Simulation summary

compound & symmetry & system & theory & remark & highest zone-center phonon frequency [cm-1] & lab value \\
\hline
ZrTi$_{2}$Se$_{6}$ & P-3m1 & - & HSE06+D3(BJ) & without LO-TO splitting & 332 & - \\
BaAu$_{2}$P$_{4}$ & Fddd & +1% isotropic strain within the (010) plane & r2SCAN & without LO-TO splitting & 454 & - \\
CoNiCuSn$_{2}$ & P3m1 & (11-20)-plane biaxial strain: +2%, cell clamped out of plane & PBEsol & without LO-TO splitting & 257 & - \\
V2Sn & I4/mmm & -1% biaxial strain in the (100) plane & GAM & without LO-TO splitting & 303 & - \\
V$_{3}$Ru & Immm & lattice parameters set to Nb$_{3}$Ru values & r2SCAN & without LO-TO splitting & 233 & - \\
CdPdAu$_{6}$ & I4/mmm & P = 4 GPa & r2SCAN & without LO-TO splitting & 167 & - \\
Cs$_{2}$Mg$_{2}$PAs & P4mm & - & PBEsol & without LO-TO splitting & 308 & - \\
CrMn$_{2}$Ga & Fm-3m & -1.2% isotropic strain within the (001) plane & r2SCAN & doubtful: the run may have ended in a false, metastable or unconverged electronic or spin state; without LO-TO splitting & 253 & - \\
cubic HgTe & F-43m & - & PBEsol & without LO-TO splitting & 111 & HgTe (zinc blende, F-43m): highest zone-centre phonon = 116 cm⁻¹ (film, 1.5 K, resonant Raman scattering) \\
La$_{2}$FeZnO$_{6}$ & R-3 & P = 10 GPa & CHGNet 0.3.0 (machine-learned potential) & without LO-TO splitting & 656 & - \\
Cd$_{3}$HgTe$_{4}$ & R3m & P = 1 GPa & PBEsol & without LO-TO splitting & 160 & - \\
R-Nb$_{2}$O$_{5}$ & C2/m & -1% uniaxial strain parallel to [010] & r2SCAN & without LO-TO splitting & 829 & unstrained Nb2O5 (N, C2/m): highest zone-centre phonon = 995 cm⁻¹ (298 K) \\
TiZn$_{2}$Ga & P4/mmm & lattice parameters set to VZn$_{2}$Ga values & HSE06 & without LO-TO splitting & 314 & - \\
CdSiP$_{2}$ chalcopyrite & - & P = 0.5 GPa & r2SCAN & without LO-TO splitting & 483 & - \\
OsPdBi & F-43m & - & PET-OMat-S (machine-learned potential) & without LO-TO splitting & 170 & - \\
Cu$_{3}$Sc$_{3}$SeS$_{5}$ & P31m & lattice parameters set to Cu$_{3}$Al$_{3}$SeS$_{5}$ values & PBEsol & without LO-TO splitting & 443 & - \\
VAuAl & P63/mmc & - & HSE12 & not the ground state; without LO-TO splitting & 308 & - \\
PbO$_{2}$ & I4$_{1}$/amd & +3% isotropic strain within the (100) plane & r2SCAN & without LO-TO splitting & 649 & unstrained PbO2 (P42/mnm): highest zone-centre phonon = 653 cm⁻¹ (Raman) \\
Sn2ClF5 & I4mm & on the lattice of Pb2ClF5 & PBEsol & without LO-TO splitting & 496 & - \\
Ba$_{2}$PdH$_{4}$ & I4/mmm & - & PET-MAD-S 1.6 (machine-learned potential) & without LO-TO splitting & 1651 & - \\
AlAs & P4$_{2}$/mnm & -1.2% uniaxial strain parallel to [110] & r2SCAN & without LO-TO splitting & 381 & unstrained AlAs (zinc blende, F-43m): highest zone-centre phonon = 363 cm⁻¹ (Raman) \\
TaIr5 & Cmmm & +1.5% biaxial strain in the (001) plane, other dimensions held & r2SCAN & without LO-TO splitting & 194 & - \\
TiSn & P6$_{3}$/mmc & - & SOGGA & doubtful: it relaxed to a cell whose proportions differ from the given one's by over 8%; without LO-TO splitting & 286 & - \\
Ta$_{2}$Zr$_{2}$GeSi & P4mm & - & HSE06 & without LO-TO splitting & 394 & - \\